First-principles data

TiSiO4 (P-421m), on the lattice of GeSiO4
functional: MACE-MPA-0 (machine-learned potential)
shear modulus (VRH average): 160.3 GPa
aggregate Young's modulus Y (VRH): 408.5 GPa
elastic stiffness constant C11: 389.9 GPa
elastic stiffness constant C12: 237.0 GPa
elastic stiffness constant C13: 212.3 GPa
elastic stiffness constant C33: 671.4 GPa

AlGaSb2 (P-4m2), on the lattice of GaAlBi2
functional: PBE
remark: doubtful
shear modulus (VRH average): 22.24 GPa
aggregate Young's modulus Y (VRH): 52.69 GPa
elastic stiffness constant C11: 61.45 GPa
elastic stiffness constant C12: 5.36 GPa
elastic stiffness constant C13: 16.75 GPa
elastic stiffness constant C33: 50.03 GPa

SnHfGe2O8 (I-4)
functional: MACE-MPA-0+D3(BJ) (machine-learned potential)
bulk elastic modulus: 208 GPa

NbSi2C3 (P3m1)
functional: PBE
cell volume per atom: 11.8 A^3/atom

CuGaSSe (P3m1), +1% biaxial strain in the (11-20) plane, other dimensions held
functional: PBE+D3
density of states within about 0.2 eV of the Fermi energy: 0.275 states/eV per atom
Fermi velocity averaged over the Fermi surface: 2.387 10⁵ m/s

Zn3CdO4 (Cm)
functional: HSE06@PBE
calculated band gap Eg: 1.93 eV
expt.: Zn3CdO4 (alloy, P63mc): band gap = 2.46 eV (film, near-band-edge luminescence)

Zr7C3N4 (C2/m), +0.8% biaxial strain in the (001) plane
functional: PBE
a-axis lattice constant: 14.45 Å
lattice constant b: 3.313 Å
unit cell dimension c: 8.021 Å
theoretical density: 6.830 g/cm³
⟨dNN⟩: 2.315 Å
minimum distance from N to its nearest neighbors: 2.311 Å

TlNi3O4 (I4/m)
functional: PBE+U
a-axis lattice constant: 6.723 Å
unit cell dimension c: 9.442 Å

CuSnO2, two-dimensional structure
functional: PBE
D(EF): 0.220 states/eV per atom

CoF2 (P42/mnm)
functional: SevenNet-l3i5 (machine-learned potential)
cell volume per atom: 12.1 A^3/atom
expt.: volume = 11.68 Å³/atom (diffraction)

CdK4P2 (R-3m), +1.6% uniaxial strain along [11-20], other dimensions held
functional: MS2
average electron effective mass: 0.29 mₑ

Hg4STe3 (Pmm2)
functional: Stillinger-Weber (force field)
shear modulus (VRH average): 15.09 GPa
aggregate Young's modulus Y (VRH): 40.92 GPa
Hill-averaged Poisson ratio: 0.356
polycrystalline P-wave velocity: 2.889 km s⁻¹
shear sound speed (polycrystalline): 1.366 km s⁻¹
elastic Debye temperature θD: 145.3 K